Crystal & Symmetry & Case & Method & Remark & Result & measured \\
\hline
ordered Mg₀.₂₅Zn₀.₇₅O & Amm2, no. 38 & -2.4% uniaxial strain parallel to [010] & r2SCAN+D3(BJ) & - & calculated minimum vertical band gap 1.704 eV & Mg0.25Zn0.75O (alloy, P63mc): band gap = 3.83 eV (film, optical absorption) \\
cubic YSn₃ & - & -3.6% uniaxial strain parallel to [111] & r2SCAN & - & volume per atom 25.6 Å³/atom & - \\
K4ZnCSe & R3m & - & PET-OMat-S (machine-learned potential) & - & elastic tensor component C44 8.00 GPa & - \\
PbFCl-type SmOCl & - & +1.6% biaxial (110) strain at constant perpendicular cell length & HSE06 & - & largest on-site spin moment 4.892 μ_B & - \\
Fe₃Pt₂Ni₅ & C2/m, no. 12 & (001) biaxial strain, ε = +4.5% & PBE & - & a-axis length 8.918 Å; lattice constant b 2.752 Å; lattice parameter c 10.38 Å; calculated density 11.20 g/cm³; mean NN distance 2.507 Å; shortest Fe–X distance (X in the first shell) 2.404 Å & - \\
Sr₂HfSnO₆ & C2/m, no. 12 & P = 1.5 GPa & mBJ & - & calculated minimum vertical band gap 5.362 eV & - \\
SnGe5N8 & Pm & -2.4% biaxial strain in the (001) plane & PET-MAD-S 1.6 (machine-learned potential) & - & volume per atom 12.6 Å³/atom & - \\
α-AgSbS2 & C2/c & +1.5% uniaxial strain along [001] & mBJ & - & calculated minimum vertical band gap 1.870 eV & unstrained AgSbS2 (miargyrite, C2/c): band gap = 1.7 eV \\
MgCd₂S₃ & P6₃mc, no. 186 & +2% biaxial (101̄0) strain at constant perpendicular cell length & PET-MAD-S 1.6 (machine-learned potential) & - & energy relative to the unstrained structure 7.804 meV per atom; mean biaxial stress (tension positive) 2.470 GPa & - \\
Ga3PAs2 & P3m1 & -3% uniaxial strain along [1-100], other dimensions held & optB88-vdW & - & hole effective mass (harmonic mean over directions) 0.159 m_e & - \\
ordered PbGe₀.₅Si₀.₅ & R3m, no. 160 & - & LDA & - & calculated density 8.013 g/cm³; mean NN distance 2.544 Å; a-axis length 3.646 Å; lattice parameter c 27.82 Å; average Pb-site bond length (4 nearest neighbors) 3.301 Å & - \\
ordered Mg₀.₅Zn₀.₅Te & P3m1, no. 156 & - & WC & - & calculated minimum vertical band gap 1.107 eV & - \\
SnSi₂CGe₂ & I4̄m2, no. 119 & - & r2SCAN & - & N(E) within ~0.2 eV of EF 0.204 states/eV per atom & - \\
AlB₅N₄P₂ & Amm2, no. 38 & P = 4.5 GPa & PBE+D3(BJ) & - & a-axis length 5.936 Å; lattice constant b 2.795 Å; lattice parameter c 14.99 Å; calculated density 2.658 g/cm³; mean NN distance 1.561 Å; average Al-site bond length (3 nearest neighbors) 1.837 Å & - \\
YSc₃Al₂N₆ & P3m1, no. 156 & P3m1 ordering, 25% unlike pairs & PBE & - & volume per atom 11.0 Å³/atom & - \\
PbSi₃Ge₄ & P4̄m2, no. 115 & - & GFN1-xTB (tight binding) & without LO-TO splitting & highest optical phonon frequency at Γ 312 1/cm & - \\
YGaAl2O6 & R32 & R3 order with 25% unlike pairs & PBE & - & E − E(R3 order, 100% unlike pairs) 71.72 meV per atom & - \\
ordered Sn₀.₅Ge₀.₅Se₀.₅Te₀.₅ & Pmn2₁, no. 31 & +1.5% uniaxial strain parallel to [100] & rev-vdW-DF2 & - & hole effective mass (harmonic mean over directions) 0.176 m_e; energy relative to the unstrained structure 0.850 meV per atom; uniaxial normal stress (compression negative) 0.670 GPa & - \\
delafossite CuInO₂ & - & - & r2SCAN & - & calculated minimum vertical band gap 1.181 eV & - \\
LaTeCl & P4/nmm, no. 129 & -2.4% uniaxial strain parallel to [110] & PBEsol & without LO-TO splitting & highest optical phonon frequency at Γ 257 1/cm & - \\
GaSb & F-43m & on the lattice of InSb & PW91 & - & GH 20.38 GPa; E_VRH 42.27 GPa; elastic tensor component C11 38.08 GPa; elastic tensor component C12 3.78 GPa; elastic tensor component C44 22.88 GPa; νH 0.037 & unstrained GaSb (phase not stated): shear modulus = 34.2 GPa (isotropic average); unstrained GaSb (sphalerite, F-43m): Young's modulus = 76 GPa, Poisson's ratio = 0.3 \\
PbAl₂O₄ & Ama2, no. 40 & - & PBE & - & volume per atom 14.8 Å³/atom & volume = 14.14 Å³/atom (diffraction) \\
CoPd₄C & P2₁/c, no. 14 & - & PBE & - & volume per atom 13.4 Å³/atom & - \\
4H-SiC & - & -1% uniaxial strain parallel to [0001] & PBEsol & without LO-TO splitting & highest optical phonon frequency at Γ 924 1/cm & unstrained SiC (3C (zinc blende), F-43m): highest zone-centre phonon = 797.5 cm⁻¹ (292 K, FTIR reflectance) \\